Q: What does r²SCAN+rVV10 give for the (10-14) surface of KSmS2 (R-3m) (remark: 4f levels left out)?
A: The ionization energy is 5.00 eV.

Q: What does r²SCAN give for a (111)-oriented surface of Ga₄GeS₄ (Pa3̄)?
A: The ionization energy is 6.03 eV.

Task: estimate the r²SCAN result for the (100) surface of BaBiBS4 (P-1).
Answer: ionization energy 5.57 eV

Task: estimate the r²SCAN+U result for a (111)-oriented surface of FeCuNa₂O₄ (P2/m).
Answer: ionization energy 4.64 eV

Task: estimate the r²SCAN result for a (121)-oriented surface of ScDyS₃ (Pnma) (remark: 4f levels left out).
Answer: ionization energy 6.18 eV

Task: estimate the r²SCAN+rVV10 result for a (101̄)-oriented surface of alpha-strontium metasilicate (C2/c).
Answer: ionization energy 6.52 eV

Q: What does r²SCAN+rVV10 give for a (311̄)-oriented surface of MgHo₄S₇ (C2/m) (remark: 4f levels left out)?
A: The ionization energy is 5.24 eV.

Task: estimate the r²SCAN result for the (010) surface of Li5NbO5 (C2/m).
Answer: ionization energy 5.73 eV

Task: estimate the r²SCAN result for the (011) surface of Ga2TiO5 (Cmcm).
Answer: ionization energy 7.09 eV

Q: What does r²SCAN give for the (10-14) surface of ilmenite NiTiO3 (R-3)?
A: The ionization energy is 6.56 eV.

Task: estimate the r²SCAN+rVV10 result for a (100)-oriented surface of dirubidium pentafluoroaluminate (P4/mmm).
Answer: ionization energy 5.93 eV

Task: estimate the r²SCAN result for a (111)-oriented surface of Ba₃SeO₆ (C2/m).
Answer: ionization energy 5.27 eV

Task: estimate the r²SCAN+rVV10 result for a (011)-oriented surface of disulphur dinitride (P2₁/c).
Answer: ionization energy 6.63 eV

Task: estimate the r²SCAN+rVV10 result for a (101̄)-oriented surface of Sr₂SiS₄ (P2₁/m).
Answer: ionization energy 4.71 eV

Q: What does r²SCAN+rVV10 give for a (111̄)-oriented surface of Hf₃Rb₄S₁₄ (C2/c)?
A: The ionization energy is 4.48 eV.

Q: What does r²SCAN give for a (110)-oriented surface of Bi₃SbO₇ (P1̄)?
A: The ionization energy is 4.97 eV.

Task: estimate the r²SCAN+rVV10 result for a (0001)-oriented surface of LaTlS₂ (R3̄m).
Answer: ionization energy 4.83 eV

Task: estimate the r²SCAN+rVV10 result for a (0001)-oriented surface of CsScS₂O₈ (P3̄m1).
Answer: ionization energy 5.82 eV

Task: estimate the r²SCAN+rVV10 result for a (010)-oriented surface of diantimony triselenide (P2₁/c).
Answer: ionization energy 5.47 eV
Measurements on Sb2Se3 (orthorhombic, Pbnm setting, Pnma) find an ionisation energy of 5.13 eV ((100) face, XPS valence band edge and secondary electron cut-off).

Q: What does r²SCAN give for a (101̄0)-oriented surface of 2H-silver gallate?
A: The ionization energy is 5.59 eV.

Q: What does r²SCAN+rVV10 give for a (100)-oriented surface of olivine-type Mg₂SiSe₄?
A: The ionization energy is 6.30 eV.

Task: estimate the r²SCAN result for the (110) surface of pyrochlore La2Ti2O7 (Fd-3m).
Answer: ionization energy 5.57 eV

Task: estimate the r²SCAN+U result for the (110) surface of Ni2P2O7 (C2/m).
Answer: ionization energy 7.57 eV

Q: What does r²SCAN+U give for a (011̄2)-oriented surface of 3R-silver iron oxide?
A: The ionization energy is 5.37 eV.

Q: What does r²SCAN+rVV10 give for a (100)-oriented surface of RuAsTe (P2₁/c)?
A: The ionization energy is 5.24 eV.

Q: What does r²SCAN+rVV10 give for the (001) surface of HfSeS (P21/m)?
A: The ionization energy is 6.16 eV.

Task: estimate the r²SCAN result for a (001)-oriented surface of FeCuSr₂O₃S (P4/nmm).
Answer: ionization energy 2.74 eV

Task: estimate the r²SCAN result for the (11-20) surface of CdInAsS (R3m).
Answer: ionization energy 5.48 eV

Task: estimate the r²SCAN result for the (11-20) surface of Cd4Te3S (R3m).
Answer: ionization energy 5.63 eV

Task: estimate the r²SCAN+rVV10 result for a (201)-oriented surface of MgLi₂Br₄ (Cmmm).
Answer: ionization energy 7.15 eV

Q: What does r²SCAN+U give for a (001)-oriented surface of Zn₃Mn₃As₄O₁₆ (P2₁/c)?
A: The ionization energy is 6.17 eV.

Task: estimate the r²SCAN+rVV10 result for the (110) surface of LiAlTe2 (I-42d).
Answer: ionization energy 5.95 eV